DFT results

When Ba2SrCdFe2O6 in C2/m is calculated with SevenNet-l3i5 (machine-learned potential), the volume is 16 Å³ per atom. When HfTiTa4Nb2C8 in P-1 is calculated with SevenNet-l3i5 (machine-learned potential), the volume is 11 Å³ per atom. When SnGeO4 in P2_1/c is calculated with rigid-ion Morse (force field), the volume is 11 Å³ per atom. When Sn2Si3Ge11 in Pm is calculated with r2SCAN, the volume is 24 Å³ per atom. We ran r2SCAN on Al2InGaO6 in R3 and found that its volume is 10 Å³ per atom. When IrPt2Pd2Ni3Si4 in Pm is calculated with SevenNet-0 (machine-learned potential), the volume is 13 Å³ per atom. When fluorite EuF2 is calculated with PBEsol, the volume is 16 Å³ per atom. Measurements on it find a volume of 16.23 Å³/atom (diffraction). We ran SevenNet-0 (machine-learned potential) on Na2ZnGeO4 in C222_1 and found that its volume is 14 Å³ per atom. As measured, Na2ZnGeO4 (Pc) has a volume of 13.26 Å³/atom (diffraction). We ran PBE on Pb2TeSe in P4/mmm and found that its volume is 33 Å³ per atom. When CuAu-type NaBi is calculated with PET-MAD-S 1.6 (machine-learned potential), the volume is 28 Å³ per atom. We ran GFN1-xTB (tight binding) on In2Ga2AlP4As in Cm and found that its volume is 23 Å³ per atom. When Ga2SSe in P-6m2 is calculated with PET-OMAD-S+D3(BJ) (machine-learned potential), the volume is 21 Å³ per atom. When W3MoRu2 in Amm2 is calculated with r2SCAN, the volume is 15 Å³ per atom. When Pd2Ni3 in Immm is calculated with MACE-MPA-0 (machine-learned potential), the volume is 13 Å³ per atom. We ran PBEsol on PtNiGeSi in Pmn21 and found that its volume is 14 Å³ per atom. We ran RPBE on Al6As5P in P31m and found that its volume is 24 Å³ per atom.